First-principles data

Q: What does PET-OMat-S (machine-learned potential) give for CuGaAsCl (space group I212121) (-1.6% biaxial strain in the (100) plane)?
A: The volume is 23 Å³/atom.

Task: estimate the PBEsol+D3 result for CsCdBr3 (space group Pm-3m) (on the lattice of CsPbBr3) (remark: doubtful: the gap is so narrow that the bands may be inverted).
Answer: hole mass (harmonic mean over directions) 1.404 m_e

As measured, unstrained SiO2 (C2/c) has a volume of 17.22 Å³/atom (diffraction).
Q: What does PBEsol give for SiO2 (space group C2/c) (-0.75% biaxial strain in the (001) plane)?
A: The volume is 13 Å³/atom.

Q: What does PBE give for Zn5SSe2Te2 (space group R3m) (+1.2% uniaxial strain along [11-20]) (remark: doubtful: the differences between the cells may be largely numerical noise or rounding)?
A: The hole mass (harmonic mean over directions) is 0.193 m_e.